Computed values

compound & space group & theory & result & experiment \\
\hline
α-lithium gallate & R-3m, rhombohedral & PBEsol, fully quasi-harmonic & fully quasi-harmonic average linear thermal expansivity at room temperature using the PBEsol functional 17.3 10⁻⁶/K & LiGaO2 (Pna21): linear thermal expansion coefficient 13.6 10⁻⁶/K (along c, 293 to 1423 K, high-temperature X-ray powder diffraction) \\
C15 Al2Ho & - & PBEsol, fully quasi-harmonic & fully quasi-harmonic average linear thermal expansivity at room temperature using the PBEsol functional 11.9 10⁻⁶/K & - \\
tetragonal barium selenate (BaSeO4) & I41/a, tetragonal & DFT-PBEsol & fully quasi-harmonic average linear thermal expansivity at room temperature using the PBEsol functional 14.7 10⁻⁶/K; fraction of the positive expansion contribution compensated by NTE modes (mode Grüneisen parameter γi < 0) at room temperature, calculated with PBEsol 2 % & - \\
orthorhombic BiBaLi & Pnma, orthorhombic & DFT-PBEsol & fully quasi-harmonic average linear thermal expansivity at room temperature using the PBEsol functional 24.1 10⁻⁶/K; fraction of the positive thermal expansion canceled by negative-Grüneisen modes at room temperature (PBEsol) 0.0 %; (∂T/∂P)_S at room temperature from PBEsol 15.3 K/GPa & - \\